DFT results

With DFT (PBEsol), we obtain for TlY₃ (Pm3̄m) (+1.5% biaxial strain in the (111) plane) a calculated bandgap energy of 0.0 eV. With HSE06 hybrid DFT, we obtain for CCrN₂V₂ (Fmmm) (+1% biaxial strain in the (001) plane, other dimensions held) a density of states N(E) averaged over approximately EF ± 0.4 eV of 0.208 states/eV per atom, a spin polarization near EF of 10.14 % and a largest atomic spin magnetic moment of 2.137 μ_B. With r2SCAN meta-GGA, we obtain for NbPd2 (Immm) (-1.2% biaxial strain in the (001) plane) an a-axis lattice constant of 2.798 Å, a b lattice parameter of 3.877 Å, a c of 8.498 Å, a volumetric mass density of 11.02 g/cm3, a mean nearest-neighbour distance of 2.775 Å and a shortest Nb nearest-neighbour distance of 2.775 Å. Calculations on BaNi2Ga (P63/mmc) with TM yield a calculated bandgap energy of 0.0 eV. Calculations on NbTa3Co7Cu (P3m1) (+1.5% shear strain between [1-100] and [0001]) with DFT (PBEsol) yield a density of states N(E) averaged over approximately EF ± 0.4 eV of 1.345 states/eV per atom, a spin polarization near EF of -7.88 %, a largest atomic spin magnetic moment of 0.762 μ_B, a strain energy Es of 0.592 meV atom⁻¹ and a σ_shear of 1.035 GPa. With r²SCAN+rVV10, we obtain for CBrN (P4/nmm) a cell volume per atom of 22 Å³ per atom. Calculations on AuBaP₂Rh (I4̄m2) with optB88-vdW yield a cell volume per atom of 22 Å³ per atom. Calculations on CuO (P63mc) with DFT (PBEsol) yield a R at 589 nm of 40.16 %, a 589 nm refractive index of 1.189, an imaginary refractive index (589 nm) of 1.777, a 193 nm refractive index of 1.688 and an imaginary refractive index (193 nm) of 0.629. As measured, CuO (tenorite, C2/c) has a refractive index of 2.63 (at 589 nm). Calculations on C₁₄H₁₂CoN₂O₁₀ (P1̄) (at 4 GPa) with r²SCAN+rVV10 yield an a-axis lattice constant of 4.728 Å, a b lattice parameter of 6.061 Å, a c of 11.61 Å, a volumetric mass density of 2.279 g/cm3, a mean nearest-neighbour distance of 1.169 Å and a shortest Co nearest-neighbour distance of 2.060 Å. With HISS, we obtain for Cu₅PtTaTi (Pmm2) (-3.6% biaxial strain in the (001) plane, other dimensions held) a density of states N(E) averaged over approximately EF ± 0.2 eV of 0.442 states/eV per atom. Calculations on AlCo₈ (I4/mmm) with DFT (PBEsol) yield a formation energy per atom of -0.1 eV per atom. Calculations on IrPt₃W₄ (Fmm2) with PET-OMat-S (machine-learned potential) yield a cell volume per atom of 15 Å³ per atom. With r²SCAN+D3(BJ), we obtain for Hf2NbTe6 (C2/m) a cell volume per atom of 30 Å³ per atom. Calculations on C₄H₉PO₄Se (Pc) with DFT-LDA yield a calculated minimum vertical band gap of 3.560 eV. With DFT (PBE), we obtain for Cr₆Ge₆Hf (P6/mmm) a magnetic moment per atom of 0.0 Bohr magnetons per atom. Calculations on B2 LaMg with MS-B86bl yield a cell volume per atom of 31 Å³ per atom. Experiment gives it a volume of 31.17 Å³/atom (diffraction). With HSE06 hybrid DFT, we obtain for InAl5SbAs5 (P3m1) a calculated bandgap energy of 1.3 eV. Calculations on AsB₄N₂Sb (P4̄m2) with WC yield a density of states N(E) averaged over approximately EF ± 0.2 eV of 0.133 states/eV per atom. Calculations on ordered MgS₀.₅Te₀.₅ (Pmc2₁) with r2SCAN meta-GGA yield a VRH shear modulus G of 16.29 GPa, a VRH Young's modulus of 43.83 GPa, a Poisson's ratio (Voigt–Reuss–Hill average) of 0.346, a polycrystalline longitudinal elastic wave velocity vl of 4.697 km s⁻¹ and a vt (polycrystal) of 2.282 km s⁻¹. With SG4, we obtain for RhNiPt2Al4 (Imm2) (-2.4% uniaxial strain along [010]) a density of states N(E) averaged over approximately EF ± 0.4 eV of 0.428 states/eV per atom. Calculations on BiGa₂Mg₅ (I4/mmm) (+1.6% biaxial strain in the (001) plane) with HSE06 hybrid DFT yield a calculated bandgap energy of 0.0 eV. Calculations on AgCu₅ (P3̄m1) with MACE-MPA-0 (machine-learned potential) yield a minimum optical phonon frequency ω_min at the Γ point (imaginary modes negative) of 47.18 cm-1. With HISS, we obtain for Ge₃IrNi₅ (Amm2) a cell volume per atom of 12 Å³ per atom. With HSE06 hybrid DFT, we obtain for Hg₂Pb₃SnTe₆ (P3m1) a density of states N(E) averaged over approximately EF ± 0.4 eV of 0.197 states/eV per atom. With HSE06 hybrid DFT, we obtain for CoCuPt₄Ru₂ (P4/mmm) (-0.5% biaxial strain in the (001) plane) a calculated bandgap energy of 0.0 eV. With r²SCAN+D3(BJ), we obtain for C₁₃H₉NSe (P2₁2₁2₁) (remark: without LO-TO splitting) a highest phonon wavenumber at q = 0 (without LO–TO splitting) of 3207 cm-1. Calculations on Pd₅SiV (P4/mmm) with DFT (PBEsol) yield a cell volume per atom of 14 Å³ per atom. Calculations on La₃Mg₄Y (P4/mmm) (on the lattice of Sr3Mg4Y) with WC yield a density of states N(E) averaged over approximately EF ± 0.2 eV of 1.225 states/eV per atom. Calculations on VIr3 (Pm-3m) with LDA (VWN) yield a density of states N(E) averaged over approximately EF ± 0.2 eV of 0.573 states/eV per atom and an average electron speed at the Fermi level of 4.684 10⁵ m/s. Calculations on Ag₅PdSn₂ (R3m) with AM05 yield a density of states N(E) averaged over approximately EF ± 0.2 eV of 0.299 states/eV per atom. Calculations on Ag₄AuNi (P4/mmm) with SCAN (remark: doubtful: it includes the strain energy of another functional's geometry) yield a formation energy per atom of 0.4 eV per atom. Calculations on BaMoO₄ (I4₁/a) (at 16 GPa) with DFT (PBEsol) yield a cell volume per atom of 14 Å³ per atom.